[PBEsol] rhombohedral PdCu2Sn4 in R-3m: volume per atom = 20.0 Å3/atom
[Stillinger-Weber (force field)] rhombohedral Cd4ZnSTe4 in R3m, -1% biaxial strain parallel to (11-20): volume per atom = 30.5 Å3/atom
[PBEsol] CsRbPb2I6 in Pmn21: volume per atom = 42.8 Å3/atom
[optB88-vdW] hexagonal NbPt2 in P6/mmm, under 12 GPa: volume per atom = 15.8 Å3/atom; vs lab value: NbPt2 (Immm) at ambient pressure: volume = 15.60 Å³/atom (diffraction)
[r2SCAN] PtAg in Pm-3m: volume per atom = 16.2 Å3/atom
[HSE06+D3(BJ)] GaCl in Cmcm, -0.8% uniaxial strain along [001] (remark: doubtful: it relaxed to a cell whose proportions differ from the given one's by over 8%): volume per atom = 25.2 Å3/atom
[TM] tetragonal MgIn2ZrN4 in I-42m: volume per atom = 14.9 Å3/atom
[r2SCAN] orthorhombic Au2NiAg3In2 in C222: volume per atom = 17.3 Å3/atom